Calculated properties

compound  space group  system  method  result  observed
Li$_2$CaSiO$_4$  I$\bar{4}$2m, No. 121  -  r²SCAN  electronic dielectric constant 2.90; lowest Γ-point optical vibrational wavenumber 193 1/cm; highest phonon frequency at Γ with the non-analytical term correction 1002 1/cm; mean polar phonon frequency 252 1/cm  -
AgBr3  R-3m  -  vdW-DF3-opt2  theoretical density 4.76 g/cm^3; density of states at the Fermi level 0.059 per eV per atom  -
ZnAlSbTe  R3m  -  r²SCAN  volume per atom 29.1 A^3/atom  -
defect chalcopyrite HgAl$_2$Se$_4$  -  -  r2SCAN, with polar phonons by Feynman's polaron  Fröhlich polaron mass for electrons 0.226 m0  -
LiY$_3$SiSe$_6$S  P2$_1$, No. 4  -  HSE  theoretical smallest valence-to-conduction band separation at the same k-point 2.85 eV  -
Li$_2$SrSiS$_4$  I$\bar{4}$2m, No. 121  -  r²SCAN  volume per atom 20.5 A^3/atom  -
Th-Sn compound ThSn$_2$  Cmcm, No. 63  -  r²SCAN  volume per atom 28.6 A^3/atom  volume 27.79 Å³/atom (diffraction)
Ba-In compound BaIn$_2$  Imma, No. 74  -  r²SCAN  r2SCAN resistivity of a square wire of width 8 nm at 300 K 71.4 μΩ-cm  -
MgAl2Se2S2  R-3m  -  DD-RSH-CAM with spin-orbit coupling  theoretical E$_g$^dir − E$_g$ (DD-RSH-CAM) 0.05 eV  -
vanadium tungsten phosphide (VWP$_2$)  Imm2, No. 44  wavelength: 633, thickness: 10  GGA-PBEsol  CIE 1976 a,b chroma 6; flat-surface absorptance averaged over the solar spectrum 48 %; T$_{vis}$ (10 nm film) 21 %; width of the photon-energy range with indefinite permittivity 0.00 eV  -
Sr-Mg-Cd compound Sr$_6$MgCd  P4/mmm, No. 123  wavelength: 633, thickness: 10  r2SCAN, for the best-conducting or the mean polarisation  lowest plasmon energy (best-conducting or mean polarization) 8.09 eV  -
indium zirconium bromide (In$_2$ZrBr$_6$)  Fm$\bar{3}$m, No. 225  -  an independent-particle absorption spectrum (r2SCAN, shifted to HSE06's gap)  high-frequency dielectric constant ε$_∞$ in the independent-particle approximation 4.62; Abbe number V$_d$ 13.6; spread of the absorption onset energy E$_{onset}$ between polarisations 0.00 eV; theoretical optical absorption edge minus bandgap 0.33 eV  -